A neutral La interstitial in La4InGe (P21/m) (24-atom cell, from the pure elements) was studied in HSE06 (remark: doubtful: it includes the strain energy of another functional's geometry), where its formation energy equals 0.94 eV.
The (0 0 1) facet of ZrCuGe (P4/nmm, #129) (13.3 Å thin film) was studied in BEEF-vdW (remark: doubtful: it includes the strain energy of another functional's geometry), where its surface energy per unit area equals 1.92 J m⁻².
Within vdW-DF-cx, the (0 1 0) facet of In₂ZrTe₃ (C2/m, #12) (12.8 Å thin film) is found to have a theoretical band gap Eg of 0.19 eV.
Rh₂Sn₃ (P6₃/mmc, #194) was studied in PBEsol, where its minimum optical phonon frequency ω_min at the Γ point (imaginary modes negative) equals 63.02 cm⁻¹.
The (1 1 0) facet of TbHg (Pm-3m, #221) (10.4 Å thin film) was studied in PBEsol, where its theoretical band gap Eg equals 0.00 eV.
Sm3SbO3 (C2/m) was studied in HSE06, where its theoretical band gap Eg equals 0.00 eV.
Within r²SCAN, Hf3Zr2MnGaSb2 (Amm2) is found to have a Poisson's ratio (Voigt–Reuss–Hill average) of 0.297, a longitudinal wave velocity of the polycrystalline aggregate of 4.309 km/s, a transverse acoustic velocity vT in polycrystalline form of 2.316 km/s and an elastic Debye temperature θD of 277.5 K.
Within HSE06, the (101) surface of MgHf2Ir3 (P4/mmm) (9.0 Å film) is found to have a theoretical band gap Eg of 0.00 eV.
Within PBEsol, the (1 1 0) facet of Fe₃Co₂Ni₃ (P4mm, #99) (6.9 Å thin film) is found to have a magnetic moment per atom of 1.69 μB per atom.
Within r²SCAN, the (10-10) surface of SrRh2 (P63/mmc) (4.7 Å film) is found to have a work function Φ of 2.48 eV.
Within rMS-RPBEl, a film with its surfaces parallel to the (0001) planes of YbAl₂Ge₂ (t ≈ 14 Å, outermost Al atoms replaced with Cd) (remark: doubtful) is found to have a work function Φ of 4.11 eV.
Zr substituting for Sc (next to 9 Ag and 1 Au) in Sc2AuAg3 (P4mm) (1 in 8) was studied in HSE06, where its substitution energy E_sub equals 0.79 eV.
A 2D sheet of TaWS₃Te (Cm, #8) (1-layer-thick film) was studied in mBEEF (remark: doubtful: it includes the strain energy of another functional's geometry), where its E_form equals -0.69 eV/atom.
Within HSEsol, the (1 0 0) facet of HfIrGe (Pnma, #62) (12.9 Å thin film) is found to have a theoretical band gap Eg of 0.00 eV. Experiment gives bulk HfIrGe (Pnma) a band gap of 0 eV (a metal, no gap).
A neutral Pd vacancy (6-fold site) in Pd3ZnO6 (Cmmm) (40-atom cell) was studied in SOGGA11 (remark: doubtful: the moment doesn't fit the electron count, so bands are partly filled on this k-mesh), where its theoretical maximum bandgap in the neighbourhood of the Fermi energy equals 0.431 eV and its theoretical HOMO-LUMO energy gap ΔEHL equals 0.000 eV.
Cu substituting for Mo in La2MoO6 (I41/acd) (1 in 4) was studied in PBEsol+DMFT, where its largest local d moment surviving at long times in the paramagnet equals 0.015 Bohr magnetons and its largest equal-time local magnetic moment of any d shell equals 0.684 Bohr magnetons.
The (100) surface of BaMg2As2 (I4/mmm) (4.3 Å film) was studied in HSE06, where its theoretical band gap Eg equals 1.78 eV.
The Bᵢ× defect in W₃MoRu₁₂ (Pmm2, #25) (32 atoms per supercell) was studied in r2SCAN+SOC, where its density of states N(E) averaged over approximately EF ± 0.4 eV equals 0.844 states/eV per atom.
Within MACE-MPA-0 (machine-learned potential), the Ti(Ta) defect in TaAu₄ (I4/mmm, #139) (1 of 5 replaced) is found to have a substitution energy E_sub of -0.66 eV.
Within HSE06, Sr₈N₄O (F-43m, #216) (remark: doubtful: it includes the strain energy of another functional's geometry) is found to have an E_form of -0.79 eV/atom.
The Ga(Zn) defect in Mg₆ZnAl (C2/m, #12) (1 of 4 replaced) was studied in SG4, where its density of states N(E) averaged over approximately EF ± 0.4 eV equals 0.378 states/eV per atom.
Within HISS, the (1 0 1) facet of MgGa₂Te₄ (I-42m, #121) (5.4 Å thin film) is found to have an ionization potential of 6.26 eV.
Within HSE06, the (11-20) facet of YSc₂Pd₄Zn (R-3m, #166) (11.4 Å thin film) (remark: doubtful: it includes the strain energy of another functional's geometry) is found to have a surface energy per unit area of 1.18 J m⁻².
4Hb-TaSe₂ (P6₃/mmc, #194) was studied in rev-vdW-DF2, where its density of states N(E) averaged over approximately EF ± 0.4 eV equals 0.564 states/eV per atom.
Within rVV10, ZrIBr₂ (Ama2, #40) is found to have a density of states N(E) averaged over approximately EF ± 0.4 eV of 0.638 states/eV per atom.
Within TPSSh, Rb₂In₃ (I4/mmm, #139) (remark: doubtful) is found to have a theoretical band gap Eg of 0.40 eV.
The V(Ge)× defect (site 2 of 2) in BaLaRu₂Ge₂ (P4mm, #99) (24 atoms per supercell) was studied in MS-B86bl, where its density of states N(E) averaged over approximately EF ± 0.4 eV equals 0.689 states/eV per atom.
The Na(Ca) defect in melilite-type Ca₂CoSi₂O₇ (1 of 8 replaced) was studied in Hartree-Fock, where its total spin magnetic moment of the cell equals 13 Bohr magnetons and its largest atomic spin magnetic moment equals 2.803 Bohr magnetons.
Within r²SCAN, the V(W)× defect (next to 8 Ti and 6 W) in TiW (Pmmn, #59) (32 atoms per supercell) is found to have a mean outward NN displacement Δr around the defect of -0.017 angstrom and a largest host-atom relaxation distance of 0.220 angstrom.
Within r²SCAN, Mg₂Cd₃S₄Se (R3m, #160) is found to have a volume of 25.0 Å³ per atom.
Within HSE06, the Mg(Ti)× defect in SrMg₂Ti₂O₇ (Imm2, #44) (24 atoms per supercell) is found to have a theoretical maximum bandgap in the neighbourhood of the Fermi energy of 1.984 eV, a theoretical HOMO-LUMO energy gap ΔEHL of 0.000 eV, a total spin magnetic moment of the cell of 2 Bohr magnetons and a largest atomic spin magnetic moment of 0.660 Bohr magnetons.
Ca₅VO₆ (C2/m, #12) was studied in SOGGA (remark: not the ground state), where its largest atomic spin magnetic moment equals 2.439 Bohr magnetons.